DFT results

Calculations on BYNO (space group Fm-3m) with r2SCAN, harmonic yield a minimum optical phonon frequency at q = 0 (r2SCAN, imaginary given as negative) of -79 cm⁻¹, a highest Γ-point phonon frequency without LO-TO splitting (r2SCAN) of 808 cm⁻¹, a r2SCAN frequency of the softest cell-doubling mode (imaginary shown as negative) of -21 cm⁻¹, a largest imaginary phonon frequency (r2SCAN, given as negative, 0 if none) of -79 cm⁻¹, a maximum phonon frequency (r2SCAN) of 808 cm⁻¹ and an ω_tilt of the octahedra in r2SCAN (< 0 if imaginary) of -79 cm⁻¹. As measured, Ba2YNbO6 (Fm-3m) has a highest zone-centre phonon of 806 cm⁻¹ (powder, Raman).
With r2SCAN, harmonic, we obtain for NaLiBe3O4 (space group I4/m) a minimum optical phonon frequency at q = 0 (r2SCAN, imaginary given as negative) of 117 cm⁻¹, a highest Γ-point phonon frequency without LO-TO splitting (r2SCAN) of 930 cm⁻¹, a r2SCAN frequency of the softest cell-doubling mode (imaginary shown as negative) of 102 cm⁻¹, a largest imaginary phonon frequency (r2SCAN, given as negative, 0 if none) of 0 cm⁻¹, a maximum phonon frequency (r2SCAN) of 1014 cm⁻¹ and an average phonon frequency (r2SCAN) of 520 cm⁻¹.
Calculations on Zr2C (space group P-3m1) with r2SCAN+rVV10, harmonic yield a minimum optical phonon frequency at q = 0 (r2SCAN, imaginary given as negative) of 19 cm⁻¹, a highest Γ-point phonon frequency without LO-TO splitting (r2SCAN) of 572 cm⁻¹, a r2SCAN frequency of the softest cell-doubling mode (imaginary shown as negative) of -28 cm⁻¹, a largest imaginary phonon frequency (r2SCAN, given as negative, 0 if none) of -28 cm⁻¹ and a maximum phonon frequency (r2SCAN) of 583 cm⁻¹.
Calculations on KIn3Ta3WO12 (space group R-3m) with r2SCAN, harmonic yield a minimum optical phonon frequency at q = 0 (r2SCAN, imaginary given as negative) of -37 cm⁻¹, a highest Γ-point phonon frequency without LO-TO splitting (r2SCAN) of 883 cm⁻¹, a r2SCAN frequency of the softest cell-doubling mode (imaginary shown as negative) of 9 cm⁻¹, a largest imaginary phonon frequency (r2SCAN, given as negative, 0 if none) of -37 cm⁻¹ and a maximum phonon frequency (r2SCAN) of 883 cm⁻¹.